According to WC, a (010)-oriented surface of Co1 Hf1 Ni1 Si2 (space group C2/m, no. 12) (3.7 Å film) has a WF of 4.6 eV.

According to DFT-LDA, a (010)-oriented surface of Si2 Ti1 Zr1 (space group P2₁/m, no. 11) (3.7 Å film) has a WF of 4.3 eV.

According to revPBE, the (100) surface of PtCuAl4 (space group I422) (12.1 Å film) has a WF of 4.0 eV.

According to DFT-LDA, a (001)-oriented surface of FeSi-type RuGe (12.0 Å film) has a WF of 4.9 eV.

At the GGA-PBEsol level, a (001)-oriented film of nickel monosilicide (NiSi) (about 11 Å thick) shows a WF of 4.5 eV.

According to GGA-PBEsol, a (010)-oriented surface of rammelsbergite (nickel diarsenide) (space group Pnnm, no. 58) (5.8 Å film) has a WF of 4.7 eV.

According to WC, a (112̄0)-oriented surface of Hf1 N2 Zr1 (space group P6̄m2, no. 187) (9.5 Å film) has a WF of 3.2 eV.

According to GGA-PBEsol, a (001)-oriented surface of Ge1 Pt2 Si1 (space group P2₁, no. 4) (16.3 Å film) has a WF of 4.8 eV.

According to GGA-PBEsol, a (112̄0)-oriented surface of Ag1 Cr1 Te2 (space group P3̄m1, no. 164) (8.3 Å film) has a WF of 4.8 eV.

According to DFT-LDA, a (0001)-oriented surface of Fe1 Ru3 (space group P6₃/mmc, no. 194) (10.4 Å film) (remark: doubtful) has a WF of 5.3 eV.

According to r²SCAN, a (001)-oriented surface of La1 Mg2 Ni1 (space group Cmcm, no. 63) (4.1 Å film) has a WF of 3.2 eV.

According to GGA-PBE, the (010) surface of GeSi3C3Sn (space group Cm) (10.3 Å film) has a WF of 4.9 eV.

At the GGA-PBEsol level, a (112̄0)-oriented surface of C2 Nb1 Ta1 (space group P6̄m2, no. 187) (7.4 Å film) shows a WF of 4.2 eV.

According to vdW-DF-cx, the (100) surface of O'3-NaNiO2 (space group C2/m) (7.5 Å film) has a WF of 5.6 eV.

At the r²SCAN level, a (110)-oriented surface of Hg2 K1 (space group Imma, no. 74) (6.5 Å film) (remark: doubtful) shows a WF of 2.7 eV.

At the r2SCAN+SOC level, a (010)-oriented surface of Ge1 Si5 W3 (space group Fmm2, no. 42) (13.7 Å film) shows a WF of 4.3 eV.

At the GGA-PBE level, the (111) surface of Al3Ni (space group Pm-3m) (13.3 Å film) shows a WF of 4.0 eV.

At the GGA-PBEsol level, a (100)-oriented surface of Ge2 Mo1 Si2 Ti1 (space group C2, no. 5) (6.3 Å film) shows a WF of 4.4 eV.

At the PBE+D3(BJ) level, a sheet of SbGaSe2Te (space group R3m) (2 layers) (remark: doubtful) shows a WF of 4.2 eV.

At the GGA-PBEsol level, a (110)-oriented surface of Mo1 Si4 W1 (space group Cmme, no. 67) (5.9 Å film) shows a WF of 4.9 eV.

At the DFT-LDA level, a nanosheet of Mo1 Se4 Ta1 (space group C2/m, no. 12) (3 layers) shows a WF of 5.8 eV.

At the GGA-PBEsol level, the (11-20) surface of FeNiAs4 (space group R-3m) (6.1 Å film) (remark: doubtful) shows a WF of 4.9 eV.

According to GGA-PBE, a (101̄1)-oriented surface of hexagonal close-packed zirconium (19.7 Å film) has a WF of 3.8 eV. In the lab, Zr (P63/mmc) shows a work function of 3.9 eV (thermionic emission).

According to r²SCAN, a (010)-oriented surface of Al5 Cu3 Ni2 (space group Cm, no. 8) (8.0 Å film) has a WF of 4.8 eV.

At the DFT-LDA level, a nanosheet of graphite (carbon) (space group P6₃/mmc, no. 194) (4 layers) (remark: doubtful) shows a WF of 4.6 eV. As measured, C (graphene, P63/mmc) has a work function of 4.6 eV (monolayer).

According to GGA-PBEsol, a (001)-oriented film of Al4 Ga1 (about 12 Å thick ({311} on the underlying cubic axes), with Tl for the outermost Al) has a WF of 3.7 eV.

At the DFT-LDA level, a (001)-oriented surface of Co1 Re1 Si2 (space group P2₁, no. 4) (4.7 Å film) shows a WF of 4.6 eV.

At the r2SCAN+rVV10 level, the (101) surface of NiRu (space group P4/mmm) (10.5 Å film) shows a WF of 5.2 eV.

According to DFT-LDA, a sheet of Hf4Te7Se has a WF of 5.0 eV.

At the r²SCAN level, a (100)-oriented surface of Ge1 Si1 W1 (space group Cmmm, no. 65) (9.2 Å film) shows a WF of 4.4 eV.

At the optB88-vdW level, a (010)-oriented surface of Pd1 S1 Se1 (space group Pca2₁, no. 29) (17.1 Å film) shows a WF of 4.5 eV.

At the RPBE level, a (100)-oriented film of Ir1 O4 Ti1 (about 10 Å thick ({110} on the underlying tetragonal axes)) shows a WF of 5.7 eV.